DFT results

r2SCAN predicts that CsVOBrCl3 in P1 (-2% biaxial strain in the (100) plane) has a strain energy of 1.112 meV atom⁻¹ and a mean in-plane normal stress in the tension-positive convention of -0.325 GPa.
r2SCAN+rVV10 predicts that In4GeS3 in I4/mmm (+2% uniaxial strain along [100], other dimensions held) has an electronic DOS in a window of about ±0.2 eV centered on the Fermi energy of 0.249 states/eV per atom.
PBEsol gives rock salt SSn in #225 a V/N of 23.7 Å^3/atom. As measured, it has a volume of 24.39 Å³/atom (diffraction).
SevenNet-0 (machine-learned potential) gives Nb2Ta3V in #166 a polycrystalline transverse sound velocity of 1.775 km/s and a Debye characteristic temperature from elastic data of 227.7 K.
PBEsol predicts that Co4NiPdY6 in #139 (+1.2% uniaxial strain along [100]) has an electronic DOS in a window of about ±0.4 eV centered on the Fermi energy of 0.619 states/eV per atom, a degree of spin polarisation around E_F of -5.13 %, a largest atomic spin magnetic moment of 0.749 μ_B, a strain energy of 0.768 meV atom⁻¹ and an applied uniaxial stress (σ > 0 for tension) of 1.206 GPa.
r2SCAN predicts that AlIn5N6 in #146 has an arithmetic mean of the Voigt and Reuss shear moduli of 65.53 GPa, a Young's modulus (Voigt–Reuss–Hill average) of 171.4 GPa, a second-order elastic constant C11 of 244.7 GPa, a second-order elastic constant C12 of 113.1 GPa and a second-order elastic constant C13 of 93.78 GPa.
PBEsol gives B2PSb in #122 a theoretical band gap of 0.83 eV.
PET-OMAD-S (machine-learned potential) gives Cl6CsSnY in #149 (-2.25% biaxial strain in the (0001) plane) a strain energy of 2.900 meV atom⁻¹ and a mean in-plane normal stress in the tension-positive convention of -0.549 GPa.
PBEsol gives BiGaO2S in P4mm a V/N of 16.0 Å^3/atom.
SevenNet-0 (machine-learned potential) predicts that CoNiPt2Si2 in #160 (+0.75% biaxial strain in the (0001) plane) (remark: doubtful: it relaxed to a cell whose proportions differ from the given one's by over 8%) has a lowest zone-centre optic mode frequency (negative when imaginary) of 67.51 1/cm.
r2SCAN gives CuInMg2S4 in #121 an ε(0) of 7.9.
r2SCAN predicts that Au6BiIn3Sb2 in #1 has a calculated density of 12.21 g cm⁻³, a mean nearest-neighbour distance of 2.835 Å, a unit-cell edge length a of 5.717 Å, a lattice constant b of 6.855 Å, a length of lattice vector c of 7.304 Å and an average distance d_avg from Sb to the 6 nearest atoms of 2.879 Å.
PBE0 gives scheelite O4SrW in #88 a theoretical band gap of 6.71 eV.
PET-MAD-S 1.6 (machine-learned potential) gives Ag2At6AuLi3 in #157 a polycrystalline transverse sound velocity of 0.596 km/s and a Debye characteristic temperature from elastic data of 60.33 K.
HSE06 gives CuLi2Rh3S6 in #148 (remark: doubtful: the cell and its end members may not have kept one structure) a mixing enthalpy with respect to P-3m1 LiRhS2 and P-3m1 CuRhS2 of -0.734 meV atom⁻¹.
TM predicts that Sr3SeO6 in R-3 (remark: doubtful) has a reciprocal of the direction-averaged inverse hole effective mass of 2.406 m₀.
r2SCAN+D3(BJ) gives CdO2Sr2Te2Zn in #8 a theoretical band gap of 2.04 eV.
r2SCAN predicts that MgLu3O in Pm-3m (+3% biaxial strain in the (111) plane, other dimensions held) has a mean nearest-neighbour distance of 2.582 Å, a distance from lutetium to the closest atom in its first coordination shell of 2.391 Å and a largest Lu–ligand distance in the first coordination shell of 2.391 Å.
PBEsol predicts that Ca2F2S in #139 has an E_f of -3.16 eV per atom.
PBEsol predicts that WIr3O8 in R-3 (remark: without LO-TO splitting) has a highest optical phonon frequency at Γ of 708 1/cm.
r2SCAN+D3(BJ) gives half-Heusler AsCdNa an E_f of -0.47 eV per atom.
HSE06 gives Br2IIn in #12 a theoretical band gap of 2.11 eV.
PBEsol gives Cl6CuNa2Rh in #146 a reciprocal of the direction-averaged inverse hole effective mass of 4.267 m₀, an arithmetic mean of the Voigt and Reuss shear moduli of 7.77 GPa, a Young's modulus (Voigt–Reuss–Hill average) of 20.51 GPa, a second-order elastic constant C11 of 49.77 GPa and a second-order elastic constant C12 of 27.91 GPa.
HSE06 gives BeBrCl3Cu2 in #8 (-2.4% biaxial strain in the (010) plane, other dimensions held) (remark: without LO-TO splitting) a highest optical phonon frequency at Γ of 562 1/cm.